LaY3Pd12 in P4/mmm, no. 123, point defect V_Pd (q = 0) (site 3 of 5), periodic cell with 32 atoms by r²SCAN+SOC => electronic density of states near the Fermi level (within about 0.4 eV) 0.378 states/eV per atom
Ga7N2P3As2 in P1, no. 1, point defect V_Ga (q = 0) (site 6 of 7), relative to the pure elements, supercell of 28 atoms by HSE06 (remark: doubtful: it includes the strain energy of another functional's geometry) => energy of formation 4.82 eV
HfNbCSn, (10-10)-oriented slab, about 8 Å thick, with lead in place of the outermost tin by optB86b-vdW => electronic density of states near the Fermi level (within about 0.2 eV) 0.734 states/eV per atom
Sr2Cu3S3O2 in Imm2, no. 44 by LDA => electronic density of states near the Fermi level (within about 0.4 eV) 0.495 states/eV per atom
Ga2GeSe in I-42d, (110) surface, 10.1 Å film by HSE06 => calculated Eg (direct) 1.413 eV
ZrAgZn2(110) surface in Fm-3m, no. 225, 9.0-Å-thick slab by r²SCAN+SOC => surface energy γ 1.39 J m-2
Ta3Ru2Al in P4/mmm, neutral Al vacancy, 24-atom cell by SOGGA => electronic density of states near the Fermi level (within about 0.4 eV) 0.716 states/eV per atom
Ti7Ni3 in P63mc by SevenNet-l3i5 (machine-learned potential) => volume per atom 15.5 Å3/atom
KLaO2 in P6_3/mmc, no. 194, point defect V_K (q = 0), relative to the pure elements, supercell of 32 atoms by MACE-MPA-0+D3(BJ) (machine-learned potential) => energy of formation 2.44 eV
La2PtCu3Al4 in C222, no. 21, point defect Hg_Al (site 2 of 3), 1-in-12 replacement by PBEsol => electronic density of states near the Fermi level (within about 0.4 eV) 0.640 states/eV per atom
YSc4InN6 in P3m1, neutral In-on-Sc antisite (site 4 of 4), 36-atom cell by HSE06 => calculated width of the largest electronic gap close to EF 1.715 eV, calculated occupied-unoccupied gap 1.715 eV
Zr2Ta4C5Si in Pm, neutral C vacancy (site 1 of 5), 24-atom cell, from the pure elements by r²SCAN+SOC (remark: doubtful: it includes the strain energy of another functional's geometry) => energy of formation 0.68 eV
Cu2SiTe3(100) surface in Imm2, no. 44, 4.2-Å-thick slab by HSE06 (remark: doubtful: it includes the strain energy of another functional's geometry) => surface energy γ 0.24 J m-2
full-Heusler FeCo2Ge, point defect Pb_Ge, 12.5% Pb substitution by PBEsol => electronic density of states near the Fermi level (within about 0.4 eV) 1.111 states/eV per atom, spin polarization around the Fermi energy -64.78 %, cell spin magnetic moment 42.9 μB, largest atomic spin magnetic moment 2.786 μB
1T-PtTe2, point defect Sn_Te, 2.78% Sn substitution by PBEsol => electronic density of states near the Fermi level (within about 0.4 eV) 0.365 states/eV per atom
Sr3Au2Sn2 in C2/m, (001) surface, 7.6 Å film by PET-OMat-S (machine-learned potential) => surface energy γ 0.59 J m-2
BaCu6SeTe6 in P2, Sb substituting for Te (site 2 of 4), 1 in 12 by HSE06 => calculated occupied-unoccupied gap 0.000 eV
Ru7IrSi8 in Fmmm, no. 69, point defect V_Si (q = 0) (next to 2 Ir and 6 Ru), periodic cell with 32 atoms by r²SCAN+SOC (remark: doubtful) => electronic density of states near the Fermi level (within about 0.4 eV) 0.168 states/eV per atom
YPt2Al in P63/mmc, (10-10) surface, 11.2 Å film by MVS => E_vac − EF 3.50 eV
TaMnTe2 in P21/c by rVV10 => min. optical phonon freq. at Γ (imag. as negative) 63.27 cm^-1
CaRhSn2(001) surface in Cmcm, no. 63, 3.7-Å-thick slab by SCAN+rVV10 => electronic density of states near the Fermi level (within about 0.2 eV) 0.995 states/eV per atom
V3Cr2Ru(101) surface in P4/mmm, no. 123, 5.5-Å-thick slab by HSEsol (remark: doubtful: it includes the strain energy of another functional's geometry) => surface energy γ 3.77 J m-2
Ca4Ni in R-3m, no. 166, point defect Zn_Ni, 1-in-7 replacement by LDA => electronic density of states near the Fermi level (within about 0.4 eV) 0.783 states/eV per atom
FrRb2Ag3Sb2 in R-3m, no. 166, point defect Rb_Ag (q = 0), relative to the pure elements, supercell of 32 atoms by PBEsol => energy of formation 0.84 eV
RuO2 in C2/m, (100) surface, 6.9 Å film by r2SCAN => E_vac − EF 5.78 eV; vs experiment: RuO2 (P42/mnm): work function = 4.95 eV (uniformly oxidised above 600 C)
orthorhombic SrZrO3 in Pnma, no. 62, point defect P_O (site 2 of 2), 4.17% P substitution by r2SCAN => cell spin magnetic moment 1 μB, largest atomic spin magnetic moment 0.485 μB
Ta2Nb2Mn in I4/mmm, no. 139 by PBEsol => electronic density of states near the Fermi level (within about 0.4 eV) 0.860 states/eV per atom
La2FeAlO6 in R-3, neutral H interstitial, 40-atom cell by r2SCAN (remark: not the ground state) => cell spin magnetic moment 19 μB, largest atomic spin magnetic moment 3.988 μB
Ti4FePd3 in P4/mmm, (110) surface, 4.0 Å film by PBEsol => E_vac − EF 4.18 eV
MoSi2-type Ti2Pd in I4/mmm, no. 139, point defect Ge_Pd, 1-in-9 replacement by HSE06 => electronic density of states near the Fermi level (within about 0.4 eV) 0.492 states/eV per atom
La3CuAl3Si2 in P31m, no. 157, point defect Cu_i (q = 0), relative to the pure elements, supercell of 27 atoms by PBEsol => energy of formation 1.61 eV
rock-salt TaC(001) surface, 11.1-Å-thick slab by rev-vdW-DF2 => E_vac − EF 3.94 eV; vs experiment: work function = 4.3 eV ((001) face, experiment quoted from Aizawa)